DFT results

DFT-LDA run on theta-CuGa2, +1% uniaxial strain along [110] finished: cell volume per atom = 14.8 Å³/atom [observed: unstrained CuGa2 (P4/mmm): volume = 15.59 Å³/atom (diffraction)]
PBE+D3(BJ) run on Bi2O2Se (I4/mmm), +1.5% uniaxial strain along [001] finished: strain energy per atom = 1.391 meV per atom, uniaxial stress (tension positive) = 1.575 GPa
revTPSS run on CoPt (Pm-3m), on the lattice of CoFe (remark: doubtful) finished: mean Fermi speed = 2.692 10⁵ m/s
DFT (PBE) run on HfWO5 (I4mm) finished: calculated energy band gap = 1.55 eV
r2SCAN meta-GGA run on W3NbSi8 (P2/m) finished: Nb-site bond length averaged over the 10 nearest neighbours = 2.635 Å
DFT (PBE) run on Cu3Ge (P-6m2), +1.5% biaxial strain in the (0001) plane finished: density of states N(E) averaged over approximately EF ± 0.2 eV = 0.299 states/eV per atom, mean Fermi speed = 9.692 10⁵ m/s, half-trace of the in-plane stress tensor (compression negative) = 2.343 GPa
MACE-MPA-0 (machine-learned potential) run on SrEu3O4 (Pm-3m) finished: cell volume per atom = 16.8 Å³/atom
optB88-vdW run on tetragonal AgI, +3% biaxial strain in the (001) plane finished: cell volume per atom = 32.1 Å³/atom [observed: unstrained AgI (P6mm): volume = 34.45 Å³/atom (diffraction)]
AM05 run on NaVPO5 (C2/c), spins alternating (001) planes finished: density of states N(E) averaged over approximately EF ± 0.4 eV = 0.346 states/eV per atom, largest atomic spin magnetic moment = 0.689 μB, energy relative to the ferromagnetically initialized configuration = 103.1 meV per V atom
DFT (PBE) run on ordered Mg0.5Hg0.5S (R3m) finished: directionally averaged hole effective mass (harmonic mean) = 0.599 m_e
DFT (PBE) run on GaInO3 (R3c), -1.5% biaxial strain in the (0001) plane finished: ε⊥ (normal to the (0001) plane) = 1.252 %
DFT-LDA run on HfGeO4 (P-4m2) finished: cell volume per atom = 10.1 Å³/atom [observed: HfGeO4 (I41/a): volume = 10.34 Å³/atom (diffraction)]
DFT (PBEsol) run on SnZnTe2 (I4/mcm) finished: heat of formation = 0.08 eV per atom
LDA (VWN) run on AgZn3 (P-6m2), +3.6% biaxial strain in the (0001) plane (remark: doubtful) finished: density of states N(E) averaged over approximately EF ± 0.2 eV = 0.257 states/eV per atom, mean Fermi speed = 10.59 10⁵ m/s
r²SCAN+rVV10 run on Ni3Zn (Pm-3m) finished: density of states N(E) averaged over approximately EF ± 0.2 eV = 0.695 states/eV per atom, spin polarization P close to the Fermi level = -57.72 %, largest atomic spin magnetic moment = 0.515 μB
DFT (PBE) run on rock salt InN (Fm-3m) finished: cell volume per atom = 13.3 Å³/atom [observed: InN (P63mc): volume = 15.39 Å³/atom (diffraction)]